BiAu (space group Cmcm)
functional: r²SCAN
electronic density of states near the Fermi level (within about 0.2 eV): 0.439 states/eV per atom
mean Fermi speed: 8.025 10⁵ m/s

ScCeSi (space group I4/mmm), -1% equibiaxial strain in (001)
functional: HSE06
remark: doubtful
atomic volume: 25 Å3/atom
experiment: unstrained ScCeSi (I4/mmm): volume = 24.26 Å³/atom (diffraction)

magnesium sulfate (space group Pmn2<sub>1</sub>)
functional: rMGGAC
theoretical minimum direct band gap: 7.375 eV

Cu2B2S3Se (space group C2), +1% biaxial strain in the (001) plane
functional: GGA-PBEsol
energy relative to the unstrained structure: 1.858 meV atom⁻¹
average in-plane stress (tensile positive): 2.047 GPa

β-MoB (space group Cmcm), +1% biaxial strain in the (010) plane
functional: HSE06
theoretical bandgap: 0.0 eV
experiment: unstrained MoB (β, Cmcm): band gap = 0 eV (metallic, no gap)

SrCaAsI (space group R3m)
functional: PET-OMAD-S (machine-learned potential)
E<sub>form</sub>: -1.5 eV/atom

In2AlGaN2Sb2 (space group Pm)
functional: HSE06
electronic density of states near the Fermi level (within about 0.2 eV): 0.132 states/eV per atom

SnTa<sub>5</sub> (space group Cmmm)
functional: r²SCAN
a-axis lattice constant: 4.615 Å
unit cell dimension b: 13.72 Å
c-axis lattice parameter: 3.495 Å
crystallographic density D<sub>x</sub>: 15.36 g/cc
mean nearest-neighbour distance: 2.847 Å

PtSn<sub>2</sub>S<sub>4</sub>Se<sub>2</sub> (space group C2/m), +0.5% equibiaxial strain in (100)
functional: r²SCAN+D3(BJ)
lowest zone-center optical phonon frequency (negative if imaginary): 56.73 cm-1

TaNbMo2 (space group F-43m)
functional: HSE06
remark: doubtful: it includes the strain energy of another functional's geometry
E<sub>form</sub>: -0.1 eV/atom

TaPt3Zn2 (space group P4/mmm), on the lattice of VPt3Zn2
functional: PET-OMat-S (machine-learned potential)
lowest zone-center optical phonon frequency (negative if imaginary): 60.99 cm-1

In<sub>2</sub>ZnLaCd (space group I4mm)
functional: r²SCAN
electronic density of states near the Fermi level (within about 0.2 eV): 0.257 states/eV per atom
direction-averaged Drude plasma frequency: 3.941 eV
in-plane Drude plasma frequency: 4.496 eV
bare c-axis plasma frequency ω<sub>p</sub>,c: 2.481 eV
directionally averaged resistivity–mean free path product: 24.73 10⁻¹⁶ Ω m²
basal-plane ρλ: 20.33 10⁻¹⁶ Ω m²

SnPbSSe (space group R3m)
functional: B3PW91
theoretical bandgap: 0.7 eV

AgRuCo (space group I4mm)
functional: PET-OMat-S (machine-learned potential)
remark: without LO-TO splitting
highest optical phonon frequency at Γ: 245 cm-1

In<sub>5</sub>PAs<sub>2</sub>Sb<sub>2</sub> (space group C2/m), shear strain of +2.25% between the [001] and [010] directions
functional: MS-PBEl
electronic density of states near the Fermi level (within about 0.2 eV): 0.497 states/eV per atom

ordered Cd<sub>0.25</sub>Zn<sub>0.75</sub>Te (space group P3m1)
functional: Stillinger-Weber (force field)
atomic volume: 30 Å3/atom